According to DFT-PBEsol, In2AlAsSb2 (space group F222) (+3% uniaxial strain along [001]) has a computed band gap Eg of 0.00 eV.
At the HSE06+D3 level, C12H10S2 (space group P2_1/c) shows a ⟨d⟩ from the S site to its 2 NNs of 1.763 Å.
According to MS2, CoPd (space group Pmma) (+1.5% biaxial strain in the (001) plane) has a density of states within about 0.2 eV of the Fermi energy of 0.642 states/eV per atom, an avg. Fermi velocity vF of 4.069 10⁵ m/s, a DOS spin polarization near EF of -57.30 % and a largest on-site spin moment of 2.022 μB. In the lab, unstrained CoPd (alloy, Fm-3m) shows an ordered moment of 2 μB (for Co, neutron diffuse scattering).
At the Stillinger-Weber (force field) level, Cd6 S5 Se1 (space group P31m) (remark: without LO-TO splitting) shows a highest phonon wavenumber at q = 0 (without LO–TO splitting) of 378 cm^-1.
At the DFT-PBEsol level, HfNi4S4 (space group I-42m) (+1% biaxial strain in the (110) plane) shows a mean atomic volume of 16.2 A^3/atom.
According to HSE06+D3, SO2Cl2 (space group Fdd2) (at 1 GPa) has a me* of 1.59 m_e.
According to DFT-PBEsol, FeIr4Mg3 (space group P4/mmm) has a density of states within about 0.2 eV of the Fermi energy of 0.657 states/eV per atom, a DOS spin polarization near EF of 41.38 %, a Hill-averaged shear modulus GH of 90.86 GPa, a Hill Young's modulus EH of 233.0 GPa, a second-order elastic constant C11 of 328.9 GPa and a second-order elastic constant C12 of 76.40 GPa.
At the DFT-r2SCAN level, Ag2 Ba1 (space group P6/mmm) shows a density of states within about 0.2 eV of the Fermi energy of 0.382 states/eV per atom, an avg. Fermi velocity vF of 6.360 10⁵ m/s, a Hill-averaged shear modulus GH of 15.73 GPa, a Hill Young's modulus EH of 41.27 GPa, a second-order elastic constant C11 of 68.95 GPa and a second-order elastic constant C12 of 38.69 GPa.
According to HSE06+BSE, F4 Mg1 Pb1 (space group Cmcm) has a ground-state direct-exciton binding energy of 0.873 eV, an EX (lowest bright state) of 5.735 eV and a refractive index n at 589 nm with electron-hole interaction of 1.823.
At the HSE06+D3(BJ) level, CuSnO2 (space group C2/m) shows a computed band gap Eg of 1.98 eV.
According to DFT-HSE06, Ba1 Bi1 K1 (space group F-43m) has a mean atomic volume of 48.9 A^3/atom.
According to DFT-HSE06, YP5 (yttrium pentaphosphide) (space group P2_1/m) (uniaxial strain ∥ [100]: +1%) has a lattice parameter a of 4.994 Å, a b of 9.356 Å, a c-axis length of 5.326 Å, a density of 3.327 g/cc, a mean NN distance of 2.290 Å and a minimum first-shell coordination distance d_min of P of 2.153 Å.
At the DFT (LDA) level, As4 Cd2 Ge1 Si1 (space group I-42m) shows a density of states within about 0.2 eV of the Fermi energy of 0.216 states/eV per atom.
According to MS1, In3 Se1 (space group Imm2) (remark: doubtful: it includes the strain energy of another functional's geometry) has a heat of formation of -0.14 eV per atom.
At the SOGGA level, Zr6FeAl2 (space group P-62m) shows a mean atomic volume of 19.4 A^3/atom. In experiments on it, the volume is 20.29 Å³/atom (diffraction).
At the DFT (LDA) level, ScSi2 (scandium disilicide) (space group I4/mmm) shows a density of states within about 0.2 eV of the Fermi energy of 0.971 states/eV per atom, an avg. Fermi velocity vF of 4.102 10⁵ m/s and a structural energy difference relative to the Cmcm form of 252.8 meV/atom.